Simulation summary

Ge2S3Se, 2D sheet; HSE06 hybrid DFT; EA 5.51 eV
AmOBr, 2D sheet; DFT (PBEsol) (remark: without LO-TO splitting); maximum zone-center phonon frequency (no LO-TO splitting) 468 1/cm
orthorhombic Ga2Cu3Pd3 (space group #47); r2SCAN meta-GGA; mean atomic volume 13.4 Å^3/atom
yavapaiite-type SrGeP2O8 (space group #12); MACE-MPA-0 (machine-learned potential); ΔH_f -2.51 eV atom⁻¹
monoclinic Al4Co4NbTaTi2 (space group #8), +3% biaxial strain in (001), no Poisson relaxation; r2SCAN meta-GGA; avg. NN distance r_NN 2.513 Å; shortest Ta nearest-neighbour distance 2.644 Å; distance from Ta to its farthest first-shell neighbor 3.019 Å
tetragonal Fe5Si (space group #123); DFT-LDA; magnetic moment 1.80 μB per atom
hexagonal CsClF2 (space group #194); HSE06 hybrid DFT; mass per unit volume 2.779 g/cm^3; avg. NN distance r_NN 2.145 Å; a-axis lattice constant 4.934 Å; mean bond length between the Cl site and its 2 nearest neighbours 1.844 Å
Ba2ScAuO6 (space group Fm-3m); MACE-MPA-0 (machine-learned potential); B_0 134 GPa
ZrCoSi (space group Pnma); r2SCAN+SOC; electronic DOS in a window of about ±0.4 eV centered on the Fermi energy 0.655 states/eV per atom
orthorhombic NbGd3O7 (space group #20), pressure: 10 GPa; r2SCAN meta-GGA; theoretical band gap 2.93 eV
rutile VO2 (space group P42/mnm); mBEEF; theoretical band gap 0.00 eV; vs experiment: VO2 (monoclinic): band gap 0.6 eV (semiconducting phase, approximate value)
C3H6CrN2O6 (space group P21/m), at 1 GPa; r2SCAN+rVV10; mean atomic volume 9.4 Å^3/atom
monoclinic AuFeSb4 (space group #10), +1.5% biaxial strain parallel to (001); r2SCAN meta-GGA; mean atomic volume 23.5 Å^3/atom
rhombohedral GaAlS3 (space group #160); N12 (remark: doubtful: it includes the strain energy of another functional's geometry); ΔH_f -0.71 eV atom⁻¹
orthorhombic InBr (space group #63), -4.5% biaxial strain parallel to (010); DFT (PBEsol); min. optical phonon freq. at Γ (imag. as negative) 26.95 1/cm
orthorhombic Sn2VTi5O2 (space group #38), pressure: 6 GPa; PET-OMat-S (machine-learned potential) (remark: doubtful: it relaxed to a cell whose proportions differ from the given one's by over 8%); mean atomic volume 14.5 Å^3/atom
monoclinic MoHgO4 (space group #13); DFT (PBEsol); mean atomic volume 12.9 Å^3/atom; vs experiment: MoHgO4 (C2/c): volume 13.58 Å³/atom (diffraction)
orthorhombic ZnBeGe2N4 (space group #40); DFT (PBEsol) (remark: doubtful: it relaxed to a cell whose proportions differ from the given one's by over 8%); ΔH_f -0.42 eV atom⁻¹
orthorhombic BiPd2 (space group #36); DFT (PBEsol); electronic DOS in a window of about ±0.4 eV centered on the Fermi energy 0.361 states/eV per atom; VRH shear modulus G 30.22 GPa; Hill-averaged Young's modulus 84.02 GPa; isotropic Poisson ratio (VRH) 0.390; aggregate compressional wave velocity V_P 3.642 km/s; polycrystalline shear wave velocity 1.547 km/s
rhombohedral AuCd6 (space group #148); DFT-LDA (remark: doubtful: it relaxed to a cell whose proportions differ from the given one's by over 8%); mean atomic volume 19.1 Å^3/atom
tetragonal W3VZr2 (space group #123); mBEEF; electronic DOS in a window of about ±0.2 eV centered on the Fermi energy 1.345 states/eV per atom
hexagonal Ga2AgMg6 (space group #189); MS1; ΔH_f -0.18 eV atom⁻¹
tetragonal CrV4Se4 (space group #87); DFT (PBEsol); ΔH_f -0.62 eV atom⁻¹
rhombohedral Cu2Ta2C (space group #166); r2SCAN+SOC; ΔH_f -0.18 eV atom⁻¹